First-principles data

Experimentally, Hf0.5Zr0.5O2 (ferroelectric orthorhombic, Pca21) has a static permittivity of 40 (film, 10 nm, C-V measurement). Within PBEsol, tetragonal ordered Hf0.5Zr0.5O2 (No. 115) (+6.75% [001]/[110] shear strain) (remark: doubtful) is found to have a low-frequency dielectric constant of 39.2.

Within PBEsol, tetragonal BaSe3 (No. 113) (under uniaxial strain of +1.5% in the [100] direction) (remark: doubtful) is found to have a low-frequency dielectric constant of 16.8.

tetragonal ordered Hf0.75Zr0.25O2 (No. 111) was studied in PBEsol (remark: doubtful), where its low-frequency dielectric constant equals 60.8.

Within PBEsol, orthorhombic ordered Ga0.5Al0.5N (No. 31) is found to have a low-frequency dielectric constant of 9.4.

Experimentally, BaZrO3 (Pm-3m) has a static permittivity of 43 (perovskite, 298 K). Within PBE, cubic BaZrO3 (No. 221) is found to have a low-frequency dielectric constant of 78.0.

When CaSe (Fm-3m) is measured, the static permittivity is 7.8. CaSe (Fm-3m) was studied in LDA, where its low-frequency dielectric constant equals 11.8.

Within PBE, arsenopyrite (FeAsS) ((100) biaxial strain, ε = -1.5%) (remark: doubtful) is found to have a low-frequency dielectric constant of 35.7.

In experiments on V2O5 (Pmmn) at ambient pressure, the static permittivity is 13.8. α-V2O5 (at 0.5 gigapascals) was studied in r2SCAN+D3(BJ)-ATM, where its low-frequency dielectric constant equals 17.8.

Within PBEsol, tetragonal Ga2AlN3 (No. 119) is found to have a low-frequency dielectric constant of 9.7.

When Lu2O3 (Ia-3) is measured, the static permittivity is 12.5 (polycrystal, 298 K). Within LDA, Lu2O3 (P-3m1) is found to have a low-frequency dielectric constant of 17.2.

Experiment gives TiO2 (rutile, P42/mnm) a static permittivity of 173 (single crystal, along the principal crystal axis). Within PBEsol, TiO2 (Pnma) is found to have a low-frequency dielectric constant of 13.0.

orthorhombic ordered Mg0.5Zn0.5F2 (No. 65) was studied in PBE, where its low-frequency dielectric constant equals 6.6.